DFT results

| compound | space group | case | method | remark | result | lab value |
|---|---|---|---|---|---|---|
| gallium phosphide | - | (V_Ga + V_P) complex | HSE06 | the host may rearrange around v_Ga–v_P(-4) | transition level (3-/4-) above Ev 2.14 eV; transition level (3-/4-) below Ec 0.10 eV | - |
| 6H-Ba3InRu2O9 | - | (0001) surface plane, terminated by a half-occupied layer of In over 3 O | r²SCAN | - | theoretical forbidden gap width at the crystal surface 0.54 eV | - |
| titanite-type CaGe2O5 | #15 | self-trapped hole | r²SCAN | - | polaron stabilization energy 0.87 eV; energy level above the valence band maximum 2.12 eV; lattice distortion energy 1.25 eV; hopping barrier 0.34 eV | - |
| tungstenite (tungsten disulfide) | #194 | (0001) surface plane, terminated by S over W, from the bulk band edges | HSE06 | - | electron affinity (EA) 3.89 eV | WS2 (R3m): electron affinity 3.62 eV (film, 1 layer, inverse photoemission with UPS) |